First-principles data

Calculations on Fe (iron) (space group Fm3̄m) with LDA yield a bulk modulus of 345 GPa. Measurements on Fe (Im-3m) find a bulk modulus of 169.8 GPa (293 K, soft iron). Calculations on O5 Sb1 Ta1 (space group P2/m) (ε_biax = -1.2% in the (001) plane) with PBEsol yield a lattice constant a of 6.182 Å, a lattice constant b of 3.732 Å, a lattice constant c of 7.326 Å, a density of 7.529 g/cm³, a mean distance to the nearest neighbour of 1.940 Å and a shortest distance from Sb to its first shell of neighbours of 1.897 Å. Calculations on HfZrO₄ (HZO) (space group I4̄m2) with RPBE yield a volume of 14.6 Å³ per atom. With PBEsol, we obtain for Sr₂CuO₃ (distrontium cuprate) (space group Immm) a volume of 14.3 Å³ per atom. Measurements on Sr2CuO3 (Immm) find a volume of 14.54 Å³/atom (diffraction). Calculations on a sheet of Ge1 Se2 Sn1 (biaxially strained in plane by +4%) with PBEsol yield a calculated smallest direct gap of 1.202 eV. Calculations on Ge5 Si3 (space group Pm) with PBEsol yield an energy of formation of 0.02 eV per atom. With PBEsol, we obtain for Cd3 Se4 Zn1 (space group P2₁) (ε_[001] = +0.5%, uniaxial) a volume of 26.7 Å³ per atom. With MS2, we obtain for Ge1 O3 Ti1 (space group Amm2) (remark: doubtful: it includes the strain energy of another functional's geometry) an energy of formation of -2.21 eV per atom. With r2SCAN, we obtain for C3 Ru4 Si1 (space group R3) a volume of 11.9 Å³ per atom. With PBEsol, we obtain for Ag1 As1 Au1 K4 Sb1 (space group Cm) a lattice constant a of 7.879 Å, a lattice constant b of 10.19 Å, a lattice constant c of 6.163 Å, a density of 4.416 g/cm³, a mean distance to the nearest neighbour of 2.981 Å and a β of the conventional cell of 90.51 °. With r2SCAN, we obtain for Co3 Mn3 Pt2 (space group P4mm) (ε_biax = +2% in the (001) plane) (remark: not the ground state) a density of states within about 0.2 eV of the Fermi level of 0.551 states/eV per atom, a spin polarisation near the Fermi level of -42.90 %, a largest spin moment on one atom of 3.881 μB and a mean in-plane stress, positive in tension of 2.041 GPa. Calculations on C1 Si3 (space group R3m) (ε_[11̄00] = -1.5%, uniaxial) with PBE yield a mean transverse strain of 0.245 %. Calculations on F7 Mn1 Tl4 (space group I4̄m2) with PBE+U yield a volume of 25.4 Å³ per atom. Calculations on Hg2 S1 Te1 (space group R3̄m) with LDA yield a density of states within about 0.2 eV of the Fermi level of 0.506 states/eV per atom and a mean Fermi velocity of 6.353 10⁵ m/s. With PET-OMAD-S+D3(BJ) (machine-learned potential), we obtain for CdCl₂ (cadmium(II) chloride) (space group P3̄m1) a volume of 23.3 Å³ per atom. In experiments on CdCl2 (R-3m), the volume is 24.94 Å³/atom (diffraction). With GFN1-xTB (tight binding), we obtain for NbMoS4 (space group Pm) a volume of 16.5 Å³ per atom. With LAK, we obtain for BaSrRu2O6 (space group Fm-3m) (remark: doubtful: the cells may be in different spin or electronic states, so their differences needn't come from the stated change) a density of states within about 0.2 eV of the Fermi level of 0.266 states/eV per atom, a spin polarisation near the Fermi level of -55.13 % and a largest spin moment on one atom of 1.782 μB. Calculations on anatase titania (space group I4₁/amd) (ε_biax = +2% in the (001) plane) with GW (G0W0@PBE) yield a calculated band gap of 3.37 eV. Measurements on unstrained TiO2 (anatase, I41/amd) find a band gap of 3.2 eV (bulk). With PBE, we obtain for a sheet of WO₂ (tungsten dioxide) an ionization potential of 6.45 eV. Calculations on Mo1 S1 Te3 W1 (space group P3m1) (under +2.4% shear between [112̄0] and [0001]) with rVV10 yield an energy relative to the unstrained cell of 0.668 meV/atom and a shear stress of 0.361 GPa. Calculations on O1 Se1 Ti1 Tl1 (space group Pmm2) with LDA yield a density of states within about 0.2 eV of the Fermi level of 0.635 states/eV per atom, a mean Fermi velocity of 2.960 10⁵ m/s and a largest spin moment on one atom of 0.001 μB. With PBEsol, we obtain for Al2 As1 P1 (space group R3m) (2 GPa) a calculated smallest direct gap of 2.091 eV. With revPBE, we obtain for PtNi3Si4 (space group Pm) a volume of 13.2 Å³ per atom. Calculations on MgCdSe2 (space group P3m1) with PBEsol (remark: doubtful) yield a static permittivity of 8.8. With PBE, we obtain for BiScO₃ (bismuth scandate) (space group R3c) (remark: doubtful) a hole mass (harmonic mean over directions) of 2.314 m_e. Calculations on Pt2 S3 Se3 Sn1 (space group P3m1) with rev-vdW-DF2 yield a lattice constant a of 3.700 Å, a lattice constant c of 16.00 Å, a density of 7.371 g/cm³ and a mean distance to the nearest neighbour of 2.533 Å. Calculations on GeSnO4 (space group Cmmm) with PBEsol yield a calculated smallest direct gap of 0.968 eV. Calculations on Ti2NbVN4 (space group C2/m) (+3.6% biaxial strain in the (001) plane) with PET-MAD-S 1.6 (machine-learned potential) yield an energy relative to the unstrained cell of 37.30 meV/atom and a mean in-plane stress, positive in tension of 16.34 GPa. With revTPSS, we obtain for YCrO3 (space group Pnma) (+2% biaxial strain in the (100) plane, other dimensions held) (remark: not the ground state) a net moment of 0.60 μB per atom. With PBEsol, we obtain for InAlP2 (space group P-4m2) (-2% uniaxial strain along [001]) a hole mass (harmonic mean over directions) of 0.251 m_e, an energy relative to the unstrained cell of 1.835 meV/atom and a uniaxial stress, positive in tension of -1.252 GPa. Calculations on CuInO₂ (copper indium oxide) (space group R3m) with r2SCAN yield a volume of 13.6 Å³ per atom. When CuInO2 (R-3m) is measured, the volume is 13.60 Å³/atom (diffraction). With r2SCAN, we obtain for AuNi3Sn4 (space group Pmma) a density of 9.552 g/cm³, a mean distance to the nearest neighbour of 2.584 Å, a lattice constant a of 5.241 Å, a lattice constant b of 3.989 Å, a lattice constant c of 14.10 Å and a mean distance from the Ni site to its 8 nearest neighbours of 2.609 Å.